Computed values

optB86b-vdW predicts that a Cl(S) center in 1T-HfS2 (P-3m1) (1 out of 18) has a computed largest gap near EF of 0.966 eV and a computed occupied-unoccupied gap of 0.000 eV. Measurements on undoped HfS2 (1T, CdI2-type, P-3m1) find a band gap of 1.99 eV (300 K, optical absorption).

HSE06 predicts that Sc4In3N7 (C2/m) has a computed largest gap near EF of 1.547 eV and a computed occupied-unoccupied gap of 1.547 eV.

PBEsol gives ordered Si0.5Ge0.5 (Imm2) a computed largest gap near EF of 0.282 eV and a computed occupied-unoccupied gap of 0.282 eV. When Si0.5Ge0.5 (alloy, amorphous) is measured, the optical gap is 1.45 eV (film, hydrogenated a-Si,Ge:H, about 50 at.% Ge, glow discharge, Tauc plot).

LAK gives a 2D sheet of BiScSTe2 a computed largest gap near EF of 1.300 eV and a computed occupied-unoccupied gap of 1.300 eV.

HSE06 predicts that indium aluminum phosphide (InAl2P3) (P3m1) has a computed largest gap near EF of 2.012 eV and a computed occupied-unoccupied gap of 2.012 eV.

PBEsol+D3(BJ) predicts that wurtzite ZnS has a computed largest gap near EF of 1.947 eV and a computed occupied-unoccupied gap of 1.947 eV. When it is measured, the band gap is 3.91 eV (2H, 2 K, gap at Gamma).

r2SCAN gives omeiite (OsAs2) a computed largest gap near EF of 0.803 eV and a computed occupied-unoccupied gap of 0.803 eV. When it is measured, the optical gap is 0.9 eV (298 K, diffuse reflectance).

PBE+D3 gives a V(N)^× center in Ge3N4 (I-43d) (28 atoms per supercell) (remark: doubtful: the moment doesn't fit the electron count, so bands are partly filled on this k-mesh) a computed largest gap near EF of 0.883 eV and a computed occupied-unoccupied gap of 0.000 eV.

HSEsol predicts that a V(Te)^× center (site 3 of 7) in GeBi3SbTe7 (P3m1) (36 atoms per supercell) has a computed largest gap near EF of 0.415 eV and a computed occupied-unoccupied gap of 0.415 eV.

rev-vdW-DF2 predicts that a Cl(Te) center (next to 6 Ge) in ScGe2SbTe5 (P3m1) (doped with 20% chlorine) has a computed largest gap near EF of 0.341 eV and a computed occupied-unoccupied gap of 0.000 eV.

HSE06 predicts that InAl4P3As2 (Cm) has a computed largest gap near EF of 1.886 eV and a computed occupied-unoccupied gap of 1.886 eV.

BLYP predicts that magnesium gallium aluminum oxide (Mg2GaAl3O8) (R-3m) has a computed largest gap near EF of 4.721 eV and a computed occupied-unoccupied gap of 4.721 eV.

r2SCAN gives ordered Ge0.25Si0.75O2 (Cmmm) a computed largest gap near EF of 4.321 eV and a computed occupied-unoccupied gap of 4.321 eV.

PBE gives an As(P) center in gallium phosphide (GaP) (I-4m2) (1-in-16 doping, with +2.4% equibiaxial strain parallel to (001)) a computed largest gap near EF of 1.146 eV and a computed occupied-unoccupied gap of 1.146 eV. As measured, undoped GaP (F-43m) has a band gap of 2.26 eV (approximate).

PBE0 gives In4Sb2AsP (P-42m) a computed largest gap near EF of 0.968 eV and a computed occupied-unoccupied gap of 0.968 eV.

PBE0 gives a V(Ba)^× center (16-fold site) in potassium barium silicide (K2BaSi4) (Ima2) (28 atoms per supercell) a computed largest gap near EF of 2.145 eV and a computed occupied-unoccupied gap of 2.145 eV.